Simulation summary

Task: estimate the PBEsol+DMFT at 600 K with a fixed double counting result for TmMnSi [Pnma] (remark: 4f levels left out; 4f moments left out).
Answer: percentage of magnetic-ion-derived states at the poorer edge of the DMFT gap Eg, reported as 0 if Eg is zero or set by a wide band 0.00 % and DMFT average long-lived local moment per Mn atom 3.04 Bohr magnetons

Q: What does r2SCAN+U give for Fe7As6O24 [P-1]?
A: The density is 4.48 g/cm3 and the E_compound − E_competing phases is -8 meV per atom.

Task: estimate the DFT-r2SCAN result for SrBiO3 [P21/c].
Answer: reaction energy for O2 evolution 1.57 eV per molecule and mass loss as O2 in the first decomposition step 2.3 %

Task: estimate the DFT-r2SCAN result for GaCo5Mn6 [Pmmm].
Answer: bulk elastic modulus 151 GPa

Task: estimate the diffusion Monte Carlo on cohesion (with LDA's fixed nodes) result for Ba(BrO3)2·H2O [C2/c].
Answer: atomisation energy per atom calculated with diffusion QMC 3.19 eV/atom

Task: estimate the DFT-HSE06 result for UMnO4 [Cmmm].
Answer: V/N 13.1 Å³ per atom
Measurements on UMnO4 (Imma) find a volume of 13.06 Å³/atom (diffraction).

Q: What does DFT-r2SCAN give for FeGdO3 [Pnma]?
A: The V/N is 11.5 Å³ per atom.
Experimentally, it has a volume of 11.50 Å³/atom (diffraction).

Task: estimate the DFT-r2SCAN result for Ba2GaSbS5 [Pnma].
Answer: optical dielectric constant calculated with r2SCAN 5.62

Q: What does DFT-r2SCAN give for KLiF2 [C2/c]?
A: The V/N is 14.1 Å³ per atom.

Q: What does DFT-r2SCAN give for Ca5Sb3O [I4/mcm]?
A: The V/N is 27.2 Å³ per atom.

Task: estimate the DFT-r2SCAN result for Pt4Co [I4/mmm].
Answer: ΔHf -0.08 eV/atom

Q: What does DFT-r2SCAN give for the (210) surface of Ba2CaMoO6 [Fm-3m]?
A: The surface energy γ is 1.03 J m-2.

Task: estimate the DFT-r2SCAN result for the (210) surface of CaMgPd [Pnma].
Answer: surface energy γ 0.83 J m-2

Task: estimate the r2SCAN+U result for fresnoite-type V3Cs2O8.
Answer: bulk elastic modulus 43 GPa

Q: What does DFT-r2SCAN give for Ta2O5 [Pnma]?
A: The net spin moment is 0.00 Bohr magnetons per atom.

Q: What does DFT-r2SCAN give for MoTi4C4 [I4/m]?
A: The V/N is 11.2 Å³ per atom.

Task: estimate the AFQMC on cohesion (with the RPA's size correction) result for ZnBa2TeO6 [Fm-3m].
Answer: AFQMC cohesive energy 4.664 eV/atom and relative correlation contribution to the cohesive energy 46 %

Task: estimate the DFT-r2SCAN result for the (110) V2HoCaO6 surface [Pc] (remark: may be polar).
Answer: surface energy γ 1.50 J m-2

Task: estimate the DFT-r2SCAN result for HgLi3N [Pm-3m].
Answer: G 32 GPa and Young's modulus (Y) 79 GPa

Q: What does DFT-r2SCAN give for C15 Mo2Zr [Fd-3m]?
A: The G is 61 GPa and the Young's modulus (Y) is 166 GPa.
In the lab, Mo2Zr (Fd-3m) shows a shear modulus of 66.1 GPa (C15 Laves, polycrystal, sample with 5% Mo, corrected for porosity, ultrasonic pulse-echo).

Task: estimate the DFT-HSE06 result for Cd5OS4 [I-4m2].
Answer: calculated smallest valence-to-conduction band separation at the same k-point 1.80 eV and calculated energy gap including spin-orbit interaction 1.78 eV

Task: estimate the r2SCAN+U result for trirutile WV2O6.
Answer: bulk elastic modulus 226 GPa

Task: estimate the DD-r2SCANH with spin-orbit coupling result for PbCs2O2 [P-1].
Answer: calculated bandgap 3.68 eV

Task: estimate the r2SCAN+rVV10 result for MnCd2Te3 [P3m1].
Answer: density 5.50 g/cm3, E_compound − E_competing phases 15 meV per atom and E_coh 2.79 eV/atom

Q: What does derived from VASP (r2SCAN) and from the RPA on formation and cohesion (on r2SCAN's orbitals) give for Rh6CaSi3As [P-6m2]?
A: The absolute deviation of the functional's formation energy E_f from the RPA value is 0.087 eV/atom.

Task: estimate the DFT-r2SCAN result for the (100) surface of TlAgTe [Pnma].
Answer: surface energy γ 0.24 J m-2

Task: estimate the DFT-r2SCAN result for Sn2TiO6 [P4_2/mnm] (gap: G0W0, wavelength: 589, thickness: 500).
Answer: calculated Kane energy parameter of the lowest vertical band-to-band transition 0.00 eV

Q: What does DFT-r2SCAN give for NiTaH3 [Cmcm]?
A: The density is 11.42 g/cm3, the E_compound − E_competing phases is 45 meV per atom, the E_coh is 4.04 eV/atom and the density of states at the Fermi level is 0.23 per eV per atom.

Q: What does LAK give for BeSiP2 [I-42d]?
A: The density is 2.43 g/cm3 and the E_compound − E_competing phases is -147 meV per atom.

Task: estimate the DFT-r2SCAN result for HgNi2Tm6 [Immm].
Answer: density 10.46 g/cm3, E_compound − E_competing phases 4 meV per atom and density of states at the Fermi level 0.86 per eV per atom

Task: estimate the G0W0 with the Bethe-Salpeter equation (from r2SCAN) result for BeCaO2 [I-42d].
Answer: calculated optical energy gap from BSE on top of G0W0 7.17 eV, lowest G₀W₀-BSE excitation energy at Q = 0 7.17 eV and Eb (lowest singlet exciton, G0W0 QP levels) 0.545 eV

Task: estimate the DFT-r2SCAN result for Zr3AsTe3 [P2_1/m].
Answer: V/N 26.4 Å³ per atom